Q: What does r2SCAN give for NiCoFe2Pd (P4mm, #99)?
A: The calculated band gap is 0.00 eV.

Q: What does HSE06 give for W4HfSi3C8 (P3m1, #156) (-1.5% biaxial strain in the (0001) plane)?
A: The calculated band gap is 0.00 eV.

Q: What does PBEsol+DMFT give for VFe5Cu2 (I4/mmm)?
A: The calculated band gap is 0.00 eV.

Q: What does r2SCAN give for Be4KAs3 (P4/mmm, #123)?
A: The calculated band gap is 0.80 eV.

Q: What does MN15 give for MgGeTeO6 (P312, #149)?
A: The calculated band gap is 6.80 eV.

Task: estimate the PBEsol+SOC result for AgGdOSe (P4/nmm, #129) (+4.5% biaxial strain in the (001) plane).
Answer: calculated band gap 0.65 eV

Task: estimate the HSE06 result for CrP2Se6 (R3, #146).
Answer: calculated band gap 0.00 eV

Q: What does r2SCAN give for Zr3GeO8 (I-42m) (+1.6% uniaxial strain along [001], other dimensions held)?
A: The calculated band gap is 4.60 eV.

Q: What does PBEsol give for PtMn8 (I4/mmm)?
A: The calculated band gap is 0.00 eV.

Q: What does HSE06 give for Ag6TiZr2Hf3 (Cmm2, #35)?
A: The calculated band gap is 0.00 eV.

Q: What does PBEsol give for Ti3Mg2O8 (C2/m, #12)?
A: The calculated band gap is 2.54 eV.

Q: What does PBEsol give for ScO2 (P42/mnm)?
A: The calculated band gap is 0.00 eV.

Task: estimate the r2SCAN+rVV10 result for BaAl2Fe2O7 (P63/m) (at 4.5 GPa).
Answer: calculated band gap 1.31 eV

Q: What does r2SCAN+D3(BJ)-ATM give for Ti3B2O (Immm, #71)?
A: The calculated band gap is 0.00 eV.

Q: What does DD-RSH-CAM give for HfSSe (P63mc) (+0.75% uniaxial strain along [1-100])?
A: The calculated band gap is 1.47 eV.

Task: estimate the rev-vdW-DF2 result for PoSe2 (R-3m) (+3% uniaxial strain along [1-100], other dimensions held) (remark: doubtful: the gap is so narrow that the bands may be crossed or inverted).
Answer: calculated band gap 0.12 eV

Task: estimate the PBEsol+D3 result for C6H8N8O8 (C2/m).
Answer: calculated band gap 1.20 eV

Task: estimate the evGW0@r2SCAN result for NbScO4 (Cmmm, #65) (+1.6% uniaxial strain along [100], other dimensions held).
Answer: calculated band gap 3.79 eV
Experimentally, NbScO4 (P2/c) has an optical gap of 4.8 eV (from a fit with excitons, not a Tauc plot, at room temperature, by diffuse reflectance, on a powder).

Task: estimate the HSE06 result for Sc3FeSe6 (R-3) (remark: doubtful: the run may have ended in a false, metastable or unconverged electronic or spin state).
Answer: calculated band gap 0.00 eV

Q: What does PBEsol give for NiMn3Si4 (R3, #146)?
A: The calculated band gap is 0.00 eV.

Q: What does r2SCAN give for Ni2FeV (P4/mmm, #123) (-0.5% biaxial strain in the (001) plane) (remark: doubtful)?
A: The calculated band gap is 0.00 eV.

Task: estimate the LDA+U result for BaSr2Ti3O9 (P4/mmm) (+2% biaxial strain in the (100) plane).
Answer: calculated band gap 2.03 eV

Q: What does DD-RSH-CAM give for C10H10Cl2HgN6O2 (P-1, #2) (at 0.5 GPa)?
A: The calculated band gap is 5.81 eV.

Task: estimate the r2SCAN result for AlCu2Ca (P63/mmc, #194).
Answer: calculated band gap 0.00 eV

Q: What does HSE06+D3 give for C4H10N2O2 (Pnma, #62) (+0.8% biaxial strain in the (100) plane)?
A: The calculated band gap is 6.15 eV.

Task: estimate the DD-r2SCANH result for KRbC2O2 (Cmcm, #63).
Answer: calculated band gap 5.17 eV

Q: What does r2SCAN give for C20H8Cl4N2 (P21/c, #14) (at 2 GPa)?
A: The calculated band gap is 0.38 eV.

Task: estimate the LAK result for Ir2VTiY (I-4m2, #119).
Answer: calculated band gap 0.00 eV

Q: What does HSE06 give for Sr4NbSb3O14 (Cm) (+1% biaxial strain in the (001) plane)?
A: The calculated band gap is 2.18 eV.

Q: What does TASK give for FeScSrBaO6 (F-43m, #216) (on the lattice of BaSrScTiO6)?
A: The calculated band gap is 0.51 eV.

Q: What does TPSSh give for C6I6 (P21/c, #14) (-1.5% biaxial strain in the (001) plane)?
A: The calculated band gap is 1.87 eV.

Q: What does DD-PBE0 give for NbNO2F6 (C2/m, #12) (at 1 GPa)?
A: The calculated band gap is 9.18 eV.